Q: What does HSE06 hybrid DFT give for K3GaP2O8 (space group C2/m)?
A: The calculated direct band gap is 6.635 eV.

Task: estimate the DFT (PBEsol) result for V2MnIr3 (space group P4/mmm).
Answer: magnetic moment per atom 0.4 Bohr magnetons per atom

Task: estimate the B1WC result for Zn2Si2SbAs3 (space group C2) (remark: doubtful: it includes the strain energy of another functional's geometry).
Answer: energy of mixing ΔE_mix (reference states: ZnSiAs2 and ZnSiSb2, both in space group I-42d) 19.02 meV per atom

Q: What does HSE06+D3 give for Al2S2IBr (space group Cm)?
A: The calculated direct band gap is 2.845 eV.

Q: What does HSE06 hybrid DFT give for Ir5Ni (space group P4/mmm)?
A: The D(E) averaged from about 0.2 eV below to about 0.2 eV above E_F is 0.655 states/eV per atom.

Task: estimate the r2SCAN meta-GGA result for CuHg2GaTe3S (space group Cm).
Answer: lowest ω_opt(Γ) (< 0 if imaginary) 31.95 1/cm

Task: estimate the r²SCAN+D3(BJ) result for Hf2PtSe3STe2 (space group Cm).
Answer: minimum first-shell distance around Te 2.692 Å and first-shell Te bond distance (max.) 2.930 Å

Task: estimate the OFR2 result for InScAu2Si2 (space group P-6m2).
Answer: volume 18 Å³/atom

Q: What does PET-OMat-S (machine-learned potential) give for K4SSe (space group P4/mmm)?
A: The Voigt–Reuss–Hill shear modulus is 8.23 GPa, the aggregate Young's modulus Y (VRH) is 21.41 GPa, the C11 is 27.58 GPa, the C12 is 14.22 GPa, the C13 is 11.40 GPa and the C33 is 31.80 GPa.

Q: What does DFT (PBEsol) give for ScZrNi4Ga2 (space group P-6m2) (using the LaZrNi4Ga2 cell parameters)?
A: The phonon-limited in-plane resistivity ρ_ab at 300 K is 24.96 μΩ-cm, the c-axis electron-phonon resistivity at 300 K is 75.06 μΩ-cm, the electron-phonon coupling parameter is 0.446 and the mean free path of electrons at 300 K is 4.056 nm.

Task: estimate the WC+SOC result for BaCaPCl (space group R3m).
Answer: calculated direct band gap 1.397 eV

Q: What does PBEsol+DMFT give for CoAuCu (space group P3m1) (+1% biaxial strain in the (11-20) plane)?
A: The highest long-lived on-site d-electron moment in the paramagnetic (PM) phase is 1.548 μB, the largest instantaneous d-shell magnetic moment is 1.841 μB and the QP mass enhancement is 6.053.

Q: What does vdW-DF3-opt1 give for Hf3SSe4Te (space group P3m1) (+0.5% uniaxial strain parallel to [11-20])?
A: The D(E) averaged from about 0.2 eV below to about 0.2 eV above E_F is 0.190 states/eV per atom.

When unstrained Mg2PN3 (Cmc21) is measured, the band gap is 5.3 eV (powder, N K-edge X-ray emission and absorption spectroscopy).
Q: What does DD-r²SCANH give for wurtzite-derived Mg2PN3 ((100) in-plane biaxial strain of -1%)?
A: The calculated band gap is 6.2 eV.

Task: estimate the HSE06 hybrid DFT result for TaNiSi (space group F-43m) (pressure: 10 GPa).
Answer: calculated band gap 0.0 eV

Q: What does DFT (PBEsol) give for magnesium cyanamide (MgCN2) (space group R-3m) (pressure: 12 GPa)?
A: The hole effective mass (harmonic mean over directions) is 1.072 m0.

Q: What does r2SCAN meta-GGA give for InAl3P3As (space group R3m)?
A: The volume is 22 Å³/atom.

Q: What does r2SCAN meta-GGA give for CsSnTe3 (space group P-1)?
A: The K_0 is 11 GPa.

Task: estimate the r2SCAN meta-GGA result for HfGe3O8 (space group Cmmm).
Answer: calculated band gap 2.6 eV

When unstrained Sr2ScSbO6 (tetragonal) is measured, the density is 5.49 g/cm³.
Q: What does r2SCAN meta-GGA give for Sr2ScSbO6 (space group I4/m) ((110) in-plane biaxial strain of +0.8%)?
A: The unit-cell parameter c is 8.191 Å, the volumetric mass density is 5.521 g/cc, the ⟨d_NN⟩ is 2.123 Å, the minimum first-shell distance around Sc is 2.074 Å, the first-shell Sc bond distance (max.) is 2.104 Å and the ε_zz (z normal to the (110) plane) is -0.468 %.

Q: What does optPBE-vdW give for antiperovskite Sr3SnO (space group Pm-3m) (-1.6% uniaxial strain parallel to [001])?
A: The volume is 27 Å³/atom.

Task: estimate the HSE06 hybrid DFT result for TiTaAlC (space group P-3m1) (remark: doubtful: it includes the strain energy of another functional's geometry).
Answer: formation energy -0.8 eV per atom

In experiments on Mn2CoSn (F-43m), the saturation moment per atom is 0.745 μB (polycrystal, 5 K, SQUID).
Task: estimate the MS-PBEl result for Mn2CoSn (space group F-43m) (remark: doubtful: the run may have ended in a false, metastable or unconverged electronic or spin state).
Answer: magnetic moment per atom 2.2 Bohr magnetons per atom

Q: What does r2SCAN meta-GGA give for K2TlCl3 (space group Immm) ((100) in-plane biaxial strain of +1%)?
A: The calculated direct band gap is 4.400 eV.